SnMoO4 (I4_1md) was studied in DFT-r2SCAN, where its shear modulus equals 98 GPa and its Young's modulus equals 258 GPa.
Within r²SCAN+rVV10, Sc2BiTe (P-6m2) is found to have a shear modulus of 40 GPa and a Young's modulus of 101 GPa.
LaAuSb2 (P4/nmm) was studied in DFT-PBEsol, where its shear modulus equals 34 GPa and its Young's modulus equals 88 GPa.
Ag3AuIn (Pnma) was studied in DFT-r2SCAN, where its shear modulus equals 21 GPa and its Young's modulus equals 59 GPa.
Within DFT-r2SCAN, KNa2Sb (Fm-3m) is found to have a shear modulus of 15 GPa and a Young's modulus of 37 GPa.
SrNb4O6 (P4/mmm) was studied in DFT-PBEsol, where its shear modulus equals 117 GPa and its Young's modulus equals 295 GPa.
Within r²SCAN+rVV10, Ag2BeGeSe4 (I-42m) is found to have a shear modulus of 20 GPa and a Young's modulus of 53 GPa.
Within r²SCAN+rVV10, CrSiS3 (R-3) is found to have a shear modulus of 26 GPa and a Young's modulus of 65 GPa.
Ba12Sm4Co5Al3O30 (P1) was studied in DFT-r2SCAN, where its shear modulus equals 46 GPa and its Young's modulus equals 119 GPa.
Sc2Ta3Ge4 (P2_1/c) was studied in DFT-r2SCAN, where its shear modulus equals 93 GPa and its Young's modulus equals 232 GPa.
Cu2Zn (P-3m1) was studied in r²SCAN+D4, where its shear modulus equals 48 GPa and its Young's modulus equals 131 GPa. Measurements on Cu2Zn (phase not stated) find a Young's modulus of 99.665 GPa (transverse vibrations).
osmium diselenide (Pnnm) was studied in DFT-r2SCAN, where its shear modulus equals 102 GPa and its Young's modulus equals 251 GPa.
Y12Ni6Sn (Im-3) was studied in DFT-r2SCAN, where its shear modulus equals 29 GPa and its Young's modulus equals 76 GPa.
Within r²SCAN+rVV10, SmGa2 (P6/mmm) is found to have a shear modulus of 66 GPa and a Young's modulus of 156 GPa.
TaGa (Cmcm) was studied in DFT-r2SCAN, where its shear modulus equals 79 GPa and its Young's modulus equals 207 GPa.
Within DFT-r2SCAN, Fe2Pt (I4/mmm) is found to have a shear modulus of 34 GPa and a Young's modulus of 95 GPa.
PdRh2Te6 (C2/m) was studied in DFT-r2SCAN, where its shear modulus equals 32 GPa and its Young's modulus equals 83 GPa.
AuAsSe (Pnma) was studied in r²SCAN+rVV10, where its shear modulus equals 12 GPa and its Young's modulus equals 34 GPa.
scheelite-type HfSiO4 (I41/a) was studied in DFT-r2SCAN, where its shear modulus equals 123 GPa and its Young's modulus equals 319 GPa. In the lab, HfSiO4 (I41/amd) shows a Young's modulus of 297 GPa (powder, nanoindentation).
PtVO4 (I4_1md) was studied in r²SCAN+U+rVV10, where its shear modulus equals 104 GPa and its Young's modulus equals 277 GPa.
Tl2CdGeSe4 (I-42m) was studied in r²SCAN+rVV10, where its shear modulus equals 14 GPa and its Young's modulus equals 37 GPa.
MgCu5 (R32) was studied in DFT-r2SCAN, where its shear modulus equals 38 GPa and its Young's modulus equals 104 GPa.
Within DFT-r2SCAN, alpha-zirconium sulphate is found to have a shear modulus of 41 GPa and a Young's modulus of 106 GPa.
Ca2La3Ge3 (P63/mcm) was studied in DFT-r2SCAN, where its shear modulus equals 32 GPa and its Young's modulus equals 80 GPa.